DFT results

Within GGA-PBE, La substituting for Lu in LuTaO4 in P2/c (1 in 4) is found to have a calculated widest gap near the Fermi level of 4.188 eV and a calculated gap between filled and empty levels of 4.188 eV.

Within PBE0@PBE, BN (boron nitride) in F-43m is found to have a calculated widest gap near the Fermi level of 6.497 eV and a calculated gap between filled and empty levels of 6.497 eV. In the lab, it shows a band gap of 6.1 eV (cubic, single crystal, indirect, absorption onset, reflectance and transmittance).

Within B3LYP+D3(BJ)-ATM, ordered Hf0.25Zr0.25Ti0.5O2 in Cmm2 is found to have a calculated widest gap near the Fermi level of 4.170 eV and a calculated gap between filled and empty levels of 4.170 eV.

Within GGA-PBEsol, neutral V_{Al} (next to 3 As and 1 P) in ordered AlAs0.5P0.5 in P3m1 (calculated in a cell of 36 atoms) is found to have a calculated widest gap near the Fermi level of 1.378 eV and a calculated gap between filled and empty levels of 0.000 eV.

In7P2S7Sb7Te12 in P1 (closely spaced impurity pair) was studied in rVV10 (remark: doubtful: the cells may differ in a second way, such as a distortion that only some of them made, so their differences needn't come from the stated change), where its calculated widest gap near the Fermi level equals 0.214 eV.

Al6NP5 in P31m was studied in WC, where its calculated widest gap near the Fermi level equals 1.444 eV and its calculated gap between filled and empty levels equals 1.444 eV.

A neutral Al vacancy in Sc3Al2N5 in C2/m (30-atom cell) was studied in PBE0 (remark: doubtful: the moment doesn't fit the electron count, so bands are partly filled on this k-mesh), where its calculated widest gap near the Fermi level equals 0.884 eV, its calculated gap between filled and empty levels equals 0.000 eV, its net spin moment of the cell equals 1.25 μB and its largest spin moment on one atom equals 0.431 μB.

Within GGA-PBE, neutral F_{i} in ordered Rb0.5K0.5AlF4 in Cmmm (calculated in a cell of 24 atoms) is found to have a calculated widest gap near the Fermi level of 6.122 eV and a calculated gap between filled and empty levels of 1.190 eV.

Within LDA, ordered Cd0.5Zn0.5S0.5Se0.5 in P3m1 is found to have a calculated widest gap near the Fermi level of 0.418 eV and a calculated gap between filled and empty levels of 0.418 eV. In experiments on Cd0.5Zn0.5S0.5Se0.5 (wurtzite, P63mc), the band gap is 2.43 eV (film, 300 K, optical transmission).

Within GGA-PBEsol, neutral Al_{Ga} in AlGaInN3 in P3m1 (calculated in a cell of 24 atoms) is found to have a calculated widest gap near the Fermi level of 1.361 eV and a calculated gap between filled and empty levels of 1.361 eV.

Neutral V_{O} (4-fold site) in CsAlMo2O8 (caesium aluminium molybdate) in P-3m1 (calculated in a cell of 36 atoms) was studied in r²SCAN, where its calculated widest gap near the Fermi level equals 2.661 eV and its calculated gap between filled and empty levels equals 1.686 eV.

Within HSE03, Hf_{Ti} in C2SiTi in P6_3mc (1 in every 8 substituted) is found to have a calculated widest gap near the Fermi level of 1.713 eV and a calculated gap between filled and empty levels of 1.713 eV.

Ir_{Pd} in C2Na2Pd in P-3m1 (1 in every 6 substituted) was studied in HSE (remark: doubtful), where its calculated widest gap near the Fermi level equals 0.395 eV, its net spin moment of the cell equals 1 μB and its largest spin moment on one atom equals 0.649 μB. Measurements on undoped C2Na2Pd (P-3m1) find a smallest direct gap of 2.09 eV (powder, diffuse reflectance).

S2Sb6Se3Te4 in P1 was studied in LDA (remark: doubtful: the k-points may have missed a band edge, or a crossing of bands), where its calculated widest gap near the Fermi level equals 0.225 eV and its calculated gap between filled and empty levels equals 0.225 eV.

Neutral V_{Ti} in TiSiO4 (titanium orthosilicate) in Cmmm (calculated in a cell of 24 atoms) was studied in rev-vdW-DF2 (remark: doubtful: the moment doesn't fit the electron count, so bands are partly filled on this k-mesh), where its calculated widest gap near the Fermi level equals 2.136 eV and its calculated gap between filled and empty levels equals 0.000 eV.

Sb_{Ti} in C6Si5Ti in P3m1 (1 in every 4 substituted) was studied in GFN1-xTB (tight binding), where its calculated widest gap near the Fermi level equals 0.658 eV and its calculated gap between filled and empty levels equals 0.000 eV.

Within HSEsol, In2Sc2Cd2O7N in Pm (middle pair) is found to have a calculated widest gap near the Fermi level of 1.809 eV, a calculated gap between filled and empty levels of 1.809 eV, a net spin moment of the cell of 2 μB and a largest spin moment on one atom of 0.623 μB.

Within PBE+D3(BJ), HfSSe in P3m1 is found to have a calculated widest gap near the Fermi level of 0.540 eV and a calculated gap between filled and empty levels of 0.540 eV.

Bi_{Ni} in perovskite potassium trifluoronickelate (1 in every 6 substituted) was studied in GGA-PBE (remark: doubtful: the moment doesn't fit the electron count, so bands are partly filled on this k-mesh), where its calculated widest gap near the Fermi level equals 1.065 eV and its calculated gap between filled and empty levels equals 0.000 eV. When undoped KNiF3 (cubic perovskite, Pm-3m) is measured, the band gap is 6.2 eV (approximate value).

Al_{Pb} in galena (lead sulphide) (1 in every 16 substituted) was studied in GGA-PBEsol (remark: doubtful: the moment doesn't fit the electron count, so bands are partly filled on this k-mesh), where its calculated widest gap near the Fermi level equals 0.290 eV and its calculated gap between filled and empty levels equals 0.000 eV. In experiments on undoped PbS (cubic, Fm-3m), the band gap is 0.41 eV (298 K).

InS (indium(II) sulfide) in R3m was studied in HSE06@PBE, where its calculated widest gap near the Fermi level equals 1.456 eV and its calculated gap between filled and empty levels equals 1.456 eV. Experimentally, InS (orthorhombic, Pnnm) has a band gap of 1.9 eV.

Neutral V_{S} (site 1 of 2) in ordered Al0.5In1.5S3 in R3 (calculated in a cell of 30 atoms) was studied in HSE06@PBE, where its calculated widest gap near the Fermi level equals 1.378 eV and its calculated gap between filled and empty levels equals 1.378 eV.

Within GGA-PBE, neutral V_{N} (next to 4 Ga) in AlGa2N3 in I-4m2 (calculated in a cell of 30 atoms) is found to have a calculated widest gap near the Fermi level of 1.914 eV and a calculated gap between filled and empty levels of 0.000 eV. Measurements on AlGa2N3 (alloy, P63mc) find a band gap of 4.09 eV (film, photoluminescence peak).

Within revPBE+D3(BJ), neutral V_{S} in ordered GaSe0.75S0.25 in P3m1 (calculated in a cell of 32 atoms) (remark: doubtful) is found to have a calculated widest gap near the Fermi level of 0.410 eV.

MgTe in Fm-3m was studied in HSE, where its calculated widest gap near the Fermi level equals 1.034 eV and its calculated gap between filled and empty levels equals 1.034 eV. Experiment gives MgTe (F-43m) a band gap of 3.6 eV.

Within HSEsol, neutral Ti_{Zr} in ordered Hf0.25Ti0.25Zr0.5O2 in I-42m (calculated in a cell of 48 atoms) is found to have a calculated widest gap near the Fermi level of 4.699 eV and a calculated gap between filled and empty levels of 4.699 eV.

ordered Sn0.5Ge0.5Si2N4 in Pm was studied in HSE06@PBE, where its calculated widest gap near the Fermi level equals 4.237 eV and its calculated gap between filled and empty levels equals 4.237 eV.

Neutral Al_{Ga} in ordered Ga0.5Al0.5N in P3m1 (36-atom simulation cell, -2% equibiaxial strain parallel to (0001)) was studied in PBE0@PBE, where its calculated widest gap near the Fermi level equals 5.094 eV and its calculated gap between filled and empty levels equals 5.094 eV.

Within PBEsol+D3(BJ), Ga substituting for Mg in Mg4SnSiO8 in F-43m (1 in 8) is found to have a calculated widest gap near the Fermi level of 2.470 eV and a calculated gap between filled and empty levels of 0.000 eV.

A neutral Cl vacancy in K3BaSe2Cl in P4/mmm (28-atom cell) was studied in HSE, where its calculated widest gap near the Fermi level equals 1.027 eV and its largest spin moment on one atom equals 0.007 μB.

Within HSE06@PBE, a neutral Te-on-S antisite in Zn4Te2SeS in P-42m (32-atom cell) is found to have a calculated widest gap near the Fermi level of 1.967 eV and a calculated gap between filled and empty levels of 1.967 eV.

Within r2SCANh, ordered W0.5Mo0.5O2 in P-6m2 is found to have a calculated widest gap near the Fermi level of 1.027 eV and a calculated gap between filled and empty levels of 1.027 eV.